Calculated properties

- triclinic AuAl<sub>3</sub>O<sub>6</sub> in P-1, at 2 GPa: DFT (r2SCAN) cell volume per atom 9.9 Å3/atom
- tetragonal Tl<sub>2</sub>ZnTa in P4/mmm: BEEF-vdW E<sub>f</sub> 0.68 eV atom⁻¹
- monoclinic ordered Sc<sub>0.25</sub>Ga<sub>0.5</sub>Al<sub>0.25</sub>N in Pm, at 4 GPa: DFT (r2SCAN) m<sub>e</sub>* 0.29 m0
- rock-salt BaS: hybrid DFT (HSE06) compression modulus 44 GPa; vs experimental value: bulk modulus = 55.1 GPa (high-pressure X-ray diffraction)
- Al2GeS in I-42d, at 4 GPa: TASK m<sub>e</sub>* 0.29 m0
- monoclinic ordered CdSnP<sub>0.5</sub>Sb<sub>1.5</sub> in C2: SOGGA cell volume per atom 31.3 Å3/atom
- tetragonal Ag<sub>4</sub>FeY<sub>5</sub> in P4/mmm: hybrid DFT (HSE06) (remark: doubtful) E<sub>f</sub> -0.27 eV atom⁻¹
- monoclinic ordered Mg<sub>0.5</sub>Cd<sub>0.5</sub>Te<sub>0.25</sub>Se<sub>0.75</sub> in Pm: DFT (PBEsol) hole conductivity effective mass (directional harmonic mean) 0.304 m0, total-energy difference E − E(ordered C2) 0.487 meV per atom
- monoclinic ordered Zn<sub>0.375</sub>Cd<sub>0.625</sub>Se<sub>0.5</sub>Te<sub>0.5</sub> in Cm: hybrid DFT (HSE06) threshold energy for strong absorption (10 per micrometer) 3.070 eV, reflectivity at 589 nm 21.83 %, n at 589 nm 2.748, extinction coefficient k at 589 nm 0.120, n at 193 nm 2.174, extinction coefficient k at 193 nm 2.272
- monoclinic Ag<sub>5</sub>Pd<sub>4</sub> in C2/m, -1.5% biaxial strain in the (001) plane: EAM (force field) strain energy per atom 3.444 meV per atom, mean in-plane normal stress in the tension-positive convention -2.390 GPa
- orthorhombic CdPrCsSe<sub>3</sub> in Cmcm, -1% biaxial strain in the (001) plane: DFT (PBEsol) density of states N(E) averaged over approximately E<sub>F</sub> ± 0.4 eV 0.938 states/eV per atom, spin polarization around the Fermi energy 99.99 %, maximum spin magnetic moment on a single atom 2.032 Bohr magnetons, mean in-plane normal stress in the tension-positive convention -0.543 GPa
- tetragonal As<sub>2</sub>OS<sub>2</sub> in P4/nmm: r²SCAN+D3(BJ) calculated band gap 0.00 eV
- tetragonal Cu<sub>2</sub>Pt<sub>3</sub>Mo in P4/mmm, -1% biaxial strain in the (001) plane: DFT (r2SCAN) cell volume per atom 14.0 Å3/atom
- orthorhombic V<sub>5</sub>B<sub>6</sub> in Cmmm, -1.2% biaxial strain in the (001) plane: DFT (r2SCAN) cell volume per atom 8.5 Å3/atom
- BaAu2 in P6/mmm: hybrid DFT (HSE06) cell volume per atom 28.8 Å3/atom; vs experimental value: volume = 27.44 Å³/atom (diffraction)
- tetragonal Al<sub>5</sub>CoTi<sub>2</sub> in P4/mmm, at 1.5 GPa: LDA+SOC density of states N(E) averaged over approximately E<sub>F</sub> ± 0.2 eV 0.677 states/eV per atom, maximum spin magnetic moment on a single atom 0.314 Bohr magnetons, largest magnitude of the atomic orbital moment μ<sub>L</sub> 0.023 Bohr magnetons
- monoclinic Ti<sub>2</sub>Al<sub>2</sub>O<sub>7</sub> in C2/m: SevenNet-l3i5 (machine-learned potential) (remark: without LO-TO splitting) ω<sub>max</sub>(Γ) 915 1/cm
- Ga4BP4Sb in R3m: DFT (r2SCAN) cell volume per atom 20.1 Å3/atom
- monoclinic Ga<sub>4</sub>Ca<sub>3</sub>Si<sub>2</sub> in C2/m: DFT (r2SCAN) shortest Ga–X distance (X in the first shell) 2.393 Å, longest Ga–neighbour distance in the first coordination sphere 2.414 Å
- tetragonal NiRb<sub>2</sub>Br<sub>5</sub> in I4mm: PET-OMat-S (machine-learned potential) arithmetic mean of the Voigt and Reuss shear moduli 4.85 GPa, VRH Young's modulus 12.64 GPa, C<sub>11</sub> 16.68 GPa, C<sub>12</sub> 7.79 GPa, C<sub>13</sub> 8.31 GPa, C<sub>33</sub> 13.73 GPa
- orthorhombic Mo<sub>3</sub>NP in Cmcm: MACE-MPA-0 (machine-learned potential) E<sub>f</sub> -0.37 eV atom⁻¹
- 6H-ZnS in P6<sub>3</sub>mc: PET-OMat-S (machine-learned potential) cell volume per atom 20.2 Å3/atom; vs experimental value: ZnS (4-layer polytype, P63mc): volume = 19.81 Å³/atom (diffraction)
- trigonal MnRh<sub>5</sub> in P-3m1: DFT (PBEsol) ρ 12.04 g/cm3, avg. NN distance r<sub>NN</sub> 2.594 Å, unit cell dimension a 2.649 Å, unit cell dimension c 12.91 Å, average distance from the Mn site to its 12 nearest neighbors 2.594 Å
- CBrN in P4/nmm, at 1.5 GPa: PET-OMAD-S+D3(BJ) (machine-learned potential) cell volume per atom 18.7 Å3/atom